1. TiHf₂VO₈ (#21), biaxial ε_∥ = -2%, (100) plane: DFT (PBEsol) cell volume per atom 12 A^3/atom
2. Heusler TiRu₂Al: r2SCAN meta-GGA cell volume per atom 14 A^3/atom
3. Hf2TiSe4Te2 (Cm): r²SCAN+D3(BJ) DOS within ~0.2 eV of E_F 0.199 states/eV per atom
4. TlGeBiI₆ (#149): r2SCAN meta-GGA direction-averaged hole mass m_h (harmonic mean) 0.496 m_0
5. MoRh6Ga (P4/mmm), +1.2% uniaxial strain along [100]: HSE06 hybrid DFT theoretical band gap 0.0 eV
6. PdAgBr₆ (#12): r²SCAN+rVV10 (remark: doubtful: it includes the strain energy of another functional's geometry) heat of formation -0.5 eV atom⁻¹
7. NbRh5 (Cmmm), -2.4% biaxial strain in the (010) plane: r2SCAN meta-GGA a-axis lattice constant 3.761 Å, b-axis lattice constant 11.79 Å, lattice parameter c 3.773 Å, crystallographic density D_x 12.06 g/cm3, avg. NN distance r_NN 2.664 Å, shortest Nb–neighbor distance in the first coordination shell 2.664 Å
8. LaZnNb₂O₇Cl (#123): PET-OMat-S (machine-learned potential) wavenumber of the lowest-lying optical phonon at the Brillouin zone centre (negative if imaginary) -120.7 cm⁻¹
9. RbLa₂TlSe₄ (#187): rSCAN heat of formation -1.9 eV atom⁻¹
10. Hf2ZrSnS8 (P2/m): GW (G0W0@r²SCAN) theoretical band gap 1.4 eV
11. Sc₂TaMn₂ (#65): DFT (PBEsol) cell volume per atom 17 A^3/atom
12. HfCo₄Ge₆ (#121), -0.5% [110] uniaxial strain: DFT-LDA theoretical band gap 0.0 eV
13. Cd₂Zr₃O₈ (#12), biaxial ε_∥ = +1.5%, (010) plane: PET-MAD-S 1.6 (machine-learned potential) E_strain 4.162 meV/atom, average in-plane normal stress (+ tensile, − compressive) 3.148 GPa
14. Hf₃ZrS₂Se₆ (#156): HSE06+D3(BJ) theoretical band gap 1.1 eV
15. VAg₃ (#139): DFT-LDA (remark: not the ground state) DOS within ~0.2 eV of E_F 1.186 states/eV per atom, avg. Fermi velocity v_F 1.909 10⁵ m/s, spin polarization P close to the Fermi level 56.73 %, highest spin magnetic moment among all atomic sites 2.103 Bohr magnetons, MAE (positive for easy axis) 0.031 meV/atom, magneto-crystalline anisotropy energy (MAE) per volume (positive values favour an easy axis) 0.321 MJ/m³
16. Ge9Sn (I-4), -0.8% biaxial strain in the (001) plane: DFT (PBEsol) theoretical band gap 0.0 eV [lab value: Ge0.9Sn0.1 (alloy, Fd-3m): smallest direct gap 0.53 eV (film, 59 nm, 82 K, photovoltage spectroscopy)]
17. hexagonal Ge₂Bi₂Te₅: GW (G0W0@PBEsol) theoretical band gap 0.8 eV
18. TaFe3 (Pm-3m): PBEsol+DMFT theoretical band gap 0.0 eV
19. 51R-SiC, +3.6% strain along [0001], no Poisson relaxation: r2SCAN meta-GGA E_strain 22.59 meV/atom, stress along the uniaxial loading direction (positive for tension) 18.96 GPa
20. HgZn₃SSe₃ (#8): DFT (PBEsol) cell volume per atom 23 A^3/atom
21. Mg₈S₅Se₂Te (#156): WC theoretical band gap 1.2 eV
22. Ti2CdBr4 (C2/m): rev-vdW-DF2 heat of formation -1.1 eV atom⁻¹
23. HfZrS₃Te (#156): HSE06 hybrid DFT DOS within ~0.2 eV of E_F 0.131 states/eV per atom
24. SrB₂S₄ (#148): PET-MAD-S 1.6 (machine-learned potential) cell volume per atom 23 A^3/atom [lab value: volume 21.93 Å³/atom (diffraction)]